Simulation summary

GaInAsSb (space group C2/m) by PET-OMAD-S (machine-learned potential) → atomic volume 22.5 A^3/atom
GeSi5 (space group P2/m), at 3 GPa by PBEsol (remark: doubtful) → average electron effective mass 0.25 mₑ
rock-salt cerium antimonide by PBEsol → theoretical energy gap 0.00 eV; vs measured: band gap 0 eV (a metal, no gap)
ZrSi2O6 (space group C222), -4.5% (100) biaxial strain by PBEsol → average electron effective mass 0.63 mₑ
NiAs-type manganese antimonide (space group P6_3/mmc) by PBE → atomic volume 20.1 A^3/atom; vs measured: volume 21.42 Å³/atom (diffraction)
Fe6CoPt (space group P4/mmm) by EAM (force field) → isotropic shear modulus μ (Hill approximation) 85.35 GPa, polycrystalline Young's modulus (Hill) 225.4 GPa, elastic tensor component C11 363.2 GPa, elastic tensor component C12 96.57 GPa, elastic tensor component C13 178.0 GPa, elastic tensor component C33 257.0 GPa
Ba2Mn2Sb3Bi (space group Immm) by PBE → atomic volume 31.3 A^3/atom
TaCuS2 (space group P6_3mc), -3% (0001) biaxial strain by PBE → a-axis length 3.275 Å, c-axis lattice parameter 13.64 Å, theoretical density 8.092 g/cc, average nearest-neighbor distance ⟨dNN⟩ 2.308 Å, shortest S nearest-neighbour distance 2.209 Å, longest S bond length in the first coordination shell 2.501 Å